{"compound": "copper(II) metaarsenite", "space_group": "#135", "method": "r2SCAN+rVV10", "remark": "the highest of several in any direction; with HSE06's ε∞", "Γ-point LO phonon wavenumber [cm⁻¹]": 779}
{"compound": "alpha-cesium antimony chloride", "space_group": "#150", "system": "on the r2SCAN+rVV10 structure", "method": "r2SCAN0", "calculated E_gap [eV]": 3.70, "measured": "optical gap = 2.86 eV (single crystal, 295 K, UV-vis absorption edge)"}